{"compound": "B2 AlIr", "observed": "formation enthalpy = -185 kJ/mol (give or take 0.018, by direct synthesis calorimetry)", "method": "PET-OMAD-S (machine-learned potential)", "formation enthalpy [eV per atom]": -0.92}
{"compound": "HfZrNi4Si4", "space_group": "Cmmm", "method": "PBEsol", "atomic volume [Å³/atom]": 13.3}
{"compound": "Ca3NSb", "space_group": "Pm-3m", "system": "+1.6% uniaxial strain along [001]", "method": "HSE06", "calculated Eg [eV]": 1.07}
{"compound": "Cu3Au-type ScPt3", "method": "PBEsol", "near-Fermi-level density of states (DOS, window half-width ≈ 0.2 eV) [states/eV per atom]": 0.672, "mean Fermi velocity ⟨vF⟩ [10⁵ m/s]": 3.925, "Drude ħω_p (rms average over x, y and z) [eV]": 4.893, "bulk resistivity × MFP, directional mean [10⁻¹⁶ Ω m²]": 10.22}
{"compound": "TiMoN", "space_group": "I4_1md", "method": "optB88-vdW", "remark": "doubtful: it includes the strain energy of another functional's geometry", "formation enthalpy [eV per atom]": -1.07}
{"compound": "ordered Sc0.5In0.5N", "space_group": "R-3m", "method": "PBEsol", "elastic modulus C13 [GPa]": 100.2, "elastic modulus C33 [GPa]": 376.4, "elastic modulus C44 [GPa]": 103.4, "Voigt-Reuss-Hill Poisson ratio ν_VRH": 0.244, "aggregate compressional wave velocity VP [km s⁻¹]": 7.369, "transverse sound velocity vt of the polycrystalline aggregate [km s⁻¹]": 4.288}
{"compound": "YCdGe", "space_group": "P63/mmc", "method": "r²SCAN", "formation enthalpy [eV per atom]": -0.52}
{"compound": "CaC2-type barium peroxide", "system": "2.5 GPa", "method": "PBEsol", "calculated Eg [eV]": 2.08}
{"compound": "lonsdaleite silicon", "system": "4 GPa", "observed": "Si (Fd-3m) at ambient pressure: volume = 20.02 Å³/atom (300 K, diffraction)", "method": "SCC-DFTB (tight binding)", "atomic volume [Å³/atom]": 19.6}
{"compound": "O3-NaRhO2", "method": "GLLB-SC", "remark": "doubtful", "CBM effective mass [m0]": 1.11}
{"compound": "B3 aluminum phosphide", "system": "+1% isotropic strain within the (001) plane", "method": "PBEsol", "atomic volume [Å³/atom]": 20.6}
{"compound": "LaGa2", "space_group": "P6/mmm", "method": "PBEsol", "near-Fermi-level density of states (DOS, window half-width ≈ 0.2 eV) [states/eV per atom]": 0.560, "mean Fermi velocity ⟨vF⟩ [10⁵ m/s]": 4.504, "Drude ħω_p (rms average over x, y and z) [eV]": 3.903, "intraband plasma frequency ωp (E ∥ ab) [eV]": 4.147, "unscreened plasma frequency along c [eV]": 3.363, "bulk resistivity × MFP, directional mean [10⁻¹⁶ Ω m²]": 16.88}